Simulation summary

GGA-PBE run on BaHfCCl (R3m) finished: a-axis length = 3.570 Å, unit-cell edge length c = 22.71 Å, calculated density = 7.217 g/cm³, average distance from each atom to its closest neighbor = 2.548 Å
GGA-PBE run on Mg₃Al₂N₄ (C2/c), +1.5% uniaxial strain along [001] finished: a-axis length = 9.998 Å, unit-cell parameter b = 7.222 Å, unit-cell edge length c = 5.573 Å, calculated density = 3.019 g/cm³, average distance from each atom to its closest neighbor = 1.993 Å, shortest Al–X distance (X in the first shell) = 1.886 Å; vs experimental value: unstrained Mg3Al2N4 (hexagonal): density 3.05 g/cm³
PBE+D3(BJ) run on PbSi₄C₇ (P-6), at 1 GPa finished: a-axis length = 5.328 Å, unit-cell edge length c = 6.394 Å, calculated density = 4.265 g/cm³, average distance from each atom to its closest neighbor = 1.694 Å, shortest Pb–X distance (X in the first shell) = 2.178 Å, maximum distance from Pb to its first-shell neighbors = 2.178 Å
GGA-PBE run on ordered In₀.₄Ga₀.₂Al₀.₄Sb (Imm2) finished: a-axis length = 4.525 Å, unit-cell parameter b = 22.61 Å, unit-cell edge length c = 6.360 Å, calculated density = 4.911 g/cm³, average distance from each atom to its closest neighbor = 2.724 Å, shortest In–X distance (X in the first shell) = 2.833 Å
GGA-PBEsol run on Sr₂NbTiO₆ (P4/mmm), at 2 GPa finished: a-axis length = 3.950 Å, unit-cell edge length c = 7.887 Å, calculated density = 5.561 g/cm³, average distance from each atom to its closest neighbor = 2.116 Å
GGA-PBE run on CuGaO2 (P3m1), at 6 GPa finished: a-axis length = 3.158 Å, unit-cell edge length c = 5.472 Å, calculated density = 5.806 g/cm³, average distance from each atom to its closest neighbor = 1.899 Å, shortest O–X distance (X in the first shell) = 1.814 Å, maximum distance from O to its first-shell neighbors = 2.018 Å; vs experimental value: CuGaO2 (R-3m) at ambient pressure: density 6.034 g/cm³ (X-ray)
PBE+U run on RbCuCoF5 (Imma) finished: a-axis length = 6.330 Å, unit-cell parameter b = 7.498 Å, unit-cell edge length c = 10.51 Å
LDA run on Pb4SnS3Te2 (I4mm), +2% uniaxial strain along [110] finished: a-axis length = 4.343 Å, unit-cell edge length c = 30.10 Å, calculated density = 7.598 g/cm³, average distance from each atom to its closest neighbor = 2.885 Å, shortest Pb–X distance (X in the first shell) = 2.834 Å, maximum distance from Pb to its first-shell neighbors = 3.346 Å
GGA-PBE run on SnSrHf₂O₆ (P4/mmm), at 3 GPa finished: a-axis length = 4.113 Å, unit-cell edge length c = 8.232 Å, calculated density = 7.860 g/cm³, average distance from each atom to its closest neighbor = 2.225 Å, average distance from the Sn site to its 12 nearest neighbors = 2.929 Å
r²SCAN run on Zr₆CN₃ (R3) finished: a-axis length = 5.675 Å, unit-cell edge length c = 15.83 Å, calculated density = 6.785 g/cm³, average distance from each atom to its closest neighbor = 2.274 Å, shortest C–X distance (X in the first shell) = 2.288 Å, maximum distance from C to its first-shell neighbors = 2.329 Å
LDA run on ordered PbGeSe₁.₅Te₁.₅ (Cm), +3% uniaxial strain along [010] finished: a-axis length = 18.75 Å, unit-cell parameter b = 4.177 Å, unit-cell edge length c = 6.970 Å, calculated density = 7.420 g/cm³, average distance from each atom to its closest neighbor = 2.760 Å, shortest Te–X distance (X in the first shell) = 2.753 Å
GGA-PBEsol run on C49 TiSi2 (Cmcm), -0.75% biaxial strain in the (001) plane finished: a-axis length = 3.490 Å, unit-cell parameter b = 13.25 Å, unit-cell edge length c = 3.571 Å, calculated density = 4.184 g/cm³, average distance from each atom to its closest neighbor = 2.483 Å, shortest Si–X distance (X in the first shell) = 2.394 Å; vs experimental value: TiSi2 (Cmcm): a = 3.55, b = 13.49, c = 3.55 Å (film, X-ray diffraction, on the paper's own axes); unstrained TiSi2 (C49, Cmcm): density 3.9 g/cm³